With r²SCAN, we obtain for TbRu2P2 [I4/mmm] (remark: 4f moments left out) a magnetization M of 0.0 μB per atom.
Calculations on the (10-11) surface of hcp Pb [P63/mmc] with r²SCAN yield a surface formation energy of 0.3 J m-2. When Pb (fcc, Fm-3m) is measured, the mean surface energy is 0.61 J/m² (best value, extrapolated to 0 K).
With r²SCAN, we obtain for LaPt2Si [Cmcm] a formation energy from the elements of -1.2 eV/atom.
With r²SCAN, we obtain for Pr2ScPt2 [R-3] a volumetric mass density of 9.60 g/cm3, a decomposition energy (negative if stable) of 30 meV atom⁻¹ and a DOS at EF of 0.97 per eV per atom.
Calculations on the (011) surface of MoPt [Pmma] with r²SCAN+rVV10 yield a work function of 4.9 eV.
Calculations on AlSb with 10% AlAs, doped with 10^20.1 cm⁻³ Hg, grown at 900 °C with anion share 0.75 with VASP (PBEsol) yield a log10 of the free hole concentration p in cm⁻³ of 20.10 and a solute supersaturation Δμ of 0.133 eV.
Calculations on CuMoO4-III [P-1] with r²SCAN yield a mean atomic volume of 11 A^3/atom. Experiment gives it a volume of 11.13 Å³/atom (diffraction).
With our DFT code (PBEsol), we obtain for Si: the Si(001) surface with 4 O added, structure 9a1e33 an energy referenced to the starting point of -0.85 eV.
With r²SCAN+rVV10, we obtain for an AgTi2NbS6(11-20) slab [R-3] a surface formation energy of 0.6 J m-2.
With HSE, we obtain for NbO2Cl [P21/m] a theoretical energy band gap of 3.5 eV.
With r²SCAN, we obtain for NaBiO3 [R3c] a mean atomic volume of 13 A^3/atom. Experiment gives NaBiO3 (R-3) a volume of 14.31 Å³/atom (diffraction).
With HSE, we obtain for CsBO2 [C2] a theoretical smallest direct band-gap energy Eg,dir of 5.46 eV.
Calculations on HgWO4 [C2/c] with HSE yield a theoretical energy band gap of 3.7 eV.
With r²SCAN+rVV10, we obtain for Pb2CdO2I2 [C2/m] a sliding energy barrier of 6.54 meV/Å^2 and a sliding energy barrier (higher value if there are two interlayer gaps) of 6.54 meV/Å^2.
Calculations on CsGaS2-mC16 [C2/c] with r²SCAN+rVV10 yield a volumetric mass density of 3.67 g/cm3, a decomposition energy (negative if stable) of 26 meV atom⁻¹ and a cohesive energy (E_coh) of 3.75 eV/atom.
With r²SCAN, we obtain for PbZrMo2S6 [P63/m] a volumetric mass density of 5.18 g/cm3 and a cohesive energy (E_coh) of 4.85 eV/atom.
Calculations on CsAg [R-3m] with r²SCAN+rVV10 yield a formation energy from the elements of 0.1 eV/atom.
Calculations on La2MgCu2 [P4/mbm] with r²SCAN yield a formation energy from the elements of -0.2 eV/atom.
With r²SCAN+rVV10, we obtain for La2ThSi2 [P4/mbm] a formation energy from the elements of -0.7 eV/atom.
Calculations on ScMg2 [P4/nmm] with r²SCAN (remark: the magnetic order is undecided) yield a maximum local moment m_max of 0.30 μB, a saturation magnetisation μ_0M_s of 0.07 T, an absolute value of the spin polarization at EF of 27 % and a ferromagnetic stabilization energy relative to the lowest competing magnetic order of 0.0 meV per magnetic atom.
With GGA-PBE, we obtain for VMn [P4/nmm] a volumetric mass density of 7.37 g/cm3, a decomposition energy (negative if stable) of 164 meV atom⁻¹, a cohesive energy (E_coh) of 4.76 eV/atom and a DOS at EF of 1.04 per eV per atom.
Calculations on HfO2: polar orthorhombic HfO2 with 1 Si added, and 1 Hf and 2 O removed, in charge state +2, structure cf2124 with our DFT code (PBEsol) yield an energy referenced to the starting point of 0.81 eV.
With r²SCAN+rVV10, we obtain for CsHf2N3 [P63/mmc] a formation energy from the elements of -1.6 eV/atom.
With our DFT code (r²SCAN), we obtain for AlSb with Be impurities at 10^20.4 cm⁻³, grown at 850 °C under conditions corresponding to 1 on a scale from anion-poor (0) to anion-rich (1) a log10 of the free hole concentration p in cm⁻³ of 20.39, an acceptor ionisation energy of 0.0293 eV and a solute supersaturation Δμ of 0.0583 eV.
Calculations on a NdNiRuSb2(0 0 1) slab [P4/nmm] with PET-MAD (on structures that it relaxed, not DFT) yield an activation energy for dissociative chemisorption of CO(g) (ML potential energies and geometries) of 0.84 eV and a dissociation barrier of adsorbed CO (MLIP, on MLIP-relaxed structures) of 1.63 eV.
Calculations on KPt2Ga2 [P-3m1] with r²SCAN yield a volumetric mass density of 7.91 g/cm3, a decomposition energy (negative if stable) of 181 meV atom⁻¹, a cohesive energy (E_coh) of 4.01 eV/atom and a DOS at EF of 0.29 per eV per atom.
With r²SCAN, we obtain for NaHSeO4 [P21/c] a formation energy from the elements of -1.1 eV/atom. As measured, NaHSeO4 (phase not stated) has a formation enthalpy of -822.23 kJ/mol (single crystal, 298.15 K, solution calorimetry).
With our DFT code (r²SCAN), we obtain for a 4H-SiC crystal grown in hydrogen (10^−4 bar, 2100 °C, anion share 0.8) with Al incorporated at 10^18.1 cm⁻³ and then heat-treated at 1950 °C (remark: hydrogen from H2 or its compound with the anion, whichever gives it the lower chemical potential) a log10 of the free hole concentration p in cm⁻³ of 17.52, a common logarithm of the compensating charge per cubic centimetre of 13.6, a log₁₀ of the solubility C_sol in cm⁻³ of 20.54 and a solute supersaturation Δμ of -1.81 eV.
With r²SCAN, we obtain for La2PdAu [Amm2] a magnetization M of 0.0 μB per atom.
Calculations on ZrAs2O7 [P21/c] with r²SCAN yield a volumetric mass density of 3.60 g/cm3, a decomposition energy (negative if stable) of -28 meV atom⁻¹ and a cohesive energy (E_coh) of 5.18 eV/atom.
Calculations on a LiY2Ru(1 1 1) slab [Fm-3m] with r²SCAN+rVV10 yield a surface formation energy of 1.2 J m-2.
Calculations on a CrSi2(1 0 1) slab [I4/mmm] (non-spin-polarized) with GGA-PBE yield a surface formation energy of 2.2 J m-2.